First-principles data

Task: estimate the PET-OMat-S (machine-learned potential) result for Fe$_2$Co$_4$CdSi (space group R$\bar{3}$m, #166).
Answer: lowest optical phonon at the zone centre (negative if imaginary) 128.0 cm⁻¹

Task: estimate the DFT-LDA result for wurtzite SnC (space group P6$_3$mc, #186).
Answer: energy relative to the Imm2 structure -261.6 meV/atom

Q: What does r2SCAN+rVV10 give for In6Se7 (space group P21/m)?
A: The volume is 25.8 Å³ per atom.
Experimentally, In6Se7 (P21) has a volume of 25.55 Å³/atom (diffraction).

Q: What does GGA-PBEsol give for HfPtSi (space group Pnma) (+0.5% biaxial strain in the (001) plane)?
A: The calculated band gap is 0.00 eV.

Task: estimate the GFN1-xTB (tight binding) result for CuPt-ordered In$_{0.5}$Ga$_{0.5}$P (space group R3m, #160) (+3% biaxial strain in the (0001) plane).
Answer: volume 25.1 Å³ per atom

Q: What does GGA-PBE give for CoCuAl$_2$ (space group P4/mmm, #123) (-3% uniaxial strain along [001])?
A: The density of states within about 0.2 eV of the Fermi level is 0.366 states/eV per atom, the mean Fermi velocity is 5.940 10⁵ m/s, the spin polarisation near the Fermi level is -1.71 %, the largest spin moment on one atom is 0.536 μB, the energy relative to the unstrained cell is 2.596 meV/atom and the uniaxial stress, positive in tension is -2.051 GPa.

Task: estimate the DFT-LDA result for Cu3Au-type TaIr$_3$ (+2.25% biaxial strain in the (001) plane).
Answer: density of states within about 0.2 eV of the Fermi level 0.409 states/eV per atom and mean Fermi velocity 5.761 10⁵ m/s

Task: estimate the MACE-MPA-0+D3(BJ) (machine-learned potential) result for anti-La2O3-type Mg$_3$Sb$_2$ (-2.25% biaxial strain in the (0001) plane).
Answer: volume 24.8 Å³ per atom
When unstrained Mg3Sb2 (P-3m1) is measured, the volume is 26.18 Å³/atom (diffraction).

Task: estimate the r²SCAN result for B2 NiTi (space group Pm$\bar{3}$m, #221).
Answer: density of states within about 0.2 eV of the Fermi level 1.262 states/eV per atom and mean Fermi velocity 3.612 10⁵ m/s

Task: estimate the GGA-PBE result for GeSc2SeTe3 (space group Imm2).
Answer: formation energy -0.97 eV per atom

Q: What does PET-OMAD-S (machine-learned potential) give for ScAl3N4 (space group Pm)?
A: The energy relative to the Cm order with 42% unlike pairs is -13.78 meV/atom.

Task: estimate the DFT-LDA result for R8 Ge.
Answer: density of states within about 0.2 eV of the Fermi level 0.152 states/eV per atom

Q: What does GFN1-xTB (tight binding) give for ordered Ga$_{0.8}$Al$_{0.2}$P (space group I$\bar{4}$m2, #119)?
A: The volume is 22.3 Å³ per atom.

Q: What does optB86b-vdW give for GeS (space group R3m, #160) (-4.5% biaxial strain in the (0001) plane)?
A: The volume is 20.1 Å³ per atom.
When unstrained GeS (Pnma) is measured, the volume is 20.54 Å³/atom (diffraction).

Q: What does r²SCAN give for Sn$_3$N$_4$ (space group P31c, #159)?
A: The calculated band gap is 0.74 eV.
As measured, Sn3N4 (γ, spinel, Fd-3m) has a band gap of 1.6 eV (direct, approximate).

Task: estimate the DFT-LDA result for TaTiCN (space group R3m, #160).
Answer: density 10.52 g/cm³, mean distance to the nearest neighbour 2.138 Å, lattice constant a 3.049 Å, lattice constant c 14.98 Å and mean distance from the Ti site to its 6 nearest neighbours 2.141 Å